Simulation summary

2H-Si0.5Ge0.5, [11-20] axis strained uniaxially by -1.2% by Tersoff (force field) → volume per atom 21.1 Å³/atom
ordered Sn0.5Ge0.5 (#13) by PET-OMAD-S (machine-learned potential) → volume per atom 22.6 Å³/atom
CN4Ti4V (#71), (001) plane strained biaxially by -1.6% by MACE-MPA-0 (machine-learned potential) → volume per atom 9.2 Å³/atom
As2MnO7Pd (#15) by PBE+U → volume per atom 15.3 Å³/atom
Al3NP2 (P3m1) by PBE → volume per atom 17.2 Å³/atom
cubic BaTiO3 (Pm-3m), at 4 GPa, started as I4/mcm by SevenNet-0 (machine-learned potential) → volume per atom 12.8 Å³/atom; vs measured: BaTiO3 (Pm-3m) at ambient pressure: volume = 12.86 Å³/atom (diffraction)
chalcopyrite magnesium germanium arsenide by MACE-MPA-0 (machine-learned potential) → volume per atom 25.6 Å³/atom
Ag6In3Ni2Sr (#191) by PBE → volume per atom 21.2 Å³/atom
O3Sn2Zn (#71) by MACE-MPA-0 (machine-learned potential) → volume per atom 16.5 Å³/atom
Ba2ZnBi2 (Ibam) by PBE → volume per atom 38.6 Å³/atom; vs measured: volume = 36.96 Å³/atom (200 K, diffraction)
IrMoO5 (#38), (001) plane strained biaxially by +2.4% by MACE-MPA-0 (machine-learned potential) → volume per atom 14.1 Å³/atom
As2GeNaRb (#46) by PET-OMat-S (machine-learned potential) → volume per atom 33.1 Å³/atom
SnTi3 (#221), [001] axis strained uniaxially by -0.75% by PBE → volume per atom 18.0 Å³/atom
ordered ZnS0.5Se0.5 (#115), [001] axis strained uniaxially by -1.2% by PET-OMat-S (machine-learned potential) → volume per atom 21.8 Å³/atom
Au2Ni5 (#12), (001) plane strained biaxially by -2% by MACE-MPA-0 (machine-learned potential) → volume per atom 12.7 Å³/atom
AlAsGaSb (#160) by PET-OMAD-S (machine-learned potential) → volume per atom 25.6 Å³/atom
Ge4TiV (#22), (001) plane strained biaxially by -1.6% by PET-OMAD-S (machine-learned potential) → volume per atom 14.5 Å³/atom
AuGe2Pb2 (#41) by PBE → volume per atom 24.8 Å³/atom
In4PAsSb2 (R3m) by PBEsol → volume per atom 30.6 Å³/atom
Cu3GaN (#221) by LDA → volume per atom 11.6 Å³/atom
CNa4O6Zr (#5), (010) plane strained biaxially by +3% by LDA → volume per atom 13.5 Å³/atom
InGaSe2 (R3m) by LDA → volume per atom 25.8 Å³/atom
spinel Ni2O4Zn, (111) plane strained biaxially by +3.6% by MACE-MPA-0 (machine-learned potential) → volume per atom 10.7 Å³/atom
ferroelectric cesium dihydrogen phosphate by r2SCAN → volume per atom 14.7 Å³/atom; vs measured: volume = 14.64 Å³/atom (diffraction)
eta2-AlCu (C2/m), +1.2% biaxial strain in the (001) plane by PET-OMat-S (machine-learned potential) → volume per atom 14.2 Å³/atom; vs measured: unstrained AlCu (C2/m): volume = 14.03 Å³/atom (diffraction)
GeHfO8SiZr (#82), [100] axis strained uniaxially by +2.25% by PBE → volume per atom 10.4 Å³/atom
wakefieldite (cerium vanadate), (100) plane strained biaxially by -1.6% by SevenNet-l3i5 (machine-learned potential) → volume per atom 14.3 Å³/atom; vs measured: unstrained CeVO4 (I41/amd): volume = 14.62 Å³/atom (diffraction)
ordered CdS0.75Se0.25 (#156) by MACE-MPA-0 (machine-learned potential) → volume per atom 27.2 Å³/atom
rock salt tantalum carbide (#225) by vdW-DF-cx → volume per atom 11.1 Å³/atom; vs measured: volume = 11.04 Å³/atom (diffraction)
Bi3ScSeTe2 (#160) by PBE+D3(BJ) → volume per atom 29.0 Å³/atom
BaPd2As2 (P4/mmm) by PBEsol → volume per atom 21.0 Å³/atom
AsFe2Ga (#4), (001) plane strained biaxially by -2% by MACE-MPA-0 (machine-learned potential) → volume per atom 12.6 Å³/atom